crystal, space group, system, theory, remark, result, experimental value
NiAs-type SnCu, P63/mmc, "(10-10) surface, 3.5 Å film", r2SCAN, doubtful: it includes the strain energy of another functional's geometry, γ_surf 0.74 J/m², -
GaAl2In3P3As3, No. 8, -, PET-OMAD-S (machine-learned potential), -, Debye temperature (elastic) 307.7 K, -
lautite (CuAsS), -, -, SevenNet-0 (machine-learned potential), -, V/N 19.8 Å^3/atom, volume = 19.37 Å³/atom (diffraction)
Pt, No. 166, "neutral C interstitial defect, under +2.4% of biaxial strain in the (111) plane, 27-atom cell", LDA, -, largest displacement of a host atom 0.076 Å, -
SnZnCo2, No. 123, "(110) surface, 4.3 Å film", RPBE, -, electron work function 4.28 eV, -
Sn2GeSe6, -, "neutral vacant Sn site in a sheet, 27-atom cell", HSEsol, -, theoretical widest DOS gap near the Fermi level EF 1.107 eV; theoretical E_gap (HOMO-LUMO) 1.107 eV, -
ordered Cd0.5Zn0.5Se, No. 156, "(11-20) surface, 4.2 Å film", PBE+D3(BJ), doubtful: it includes the strain energy of another functional's geometry, γ_surf 0.37 J/m², -
rhombohedral Bi2Se3, No. 166, "two-dimensional crystal, 3 layers", PBE+D3(BJ), -, electron affinity χ 5.09 eV, -
ordered Ga0.5Al0.5P, No. 115, "neutral vacant P site, 32-atom cell, from the pure elements", PBE, doubtful: it includes the strain energy of another functional's geometry, formation energy E_f 3.55 eV, -
Nb, No. 229, "(110) surface, 14.0 Å film", PBEsol, -, average DOS within approximately ±0.2 eV of the Fermi level 1.431 states/eV per atom, -
ilmenite-type MgSnO3, R-3, -, HSE06@PBE, -, theoretical energy band gap 4.16 eV, "MgSnO3 (phase not stated): optical gap = 3.38 eV (film, direct allowed, spray-deposited from 1:1 Mg:Sn solution, annealed at 500 C, Tauc plot)"
As2Se3, No. 12, "two-dimensional crystal, 1 layer", SCAN, -, E_vac − E_VBM 5.37 eV, -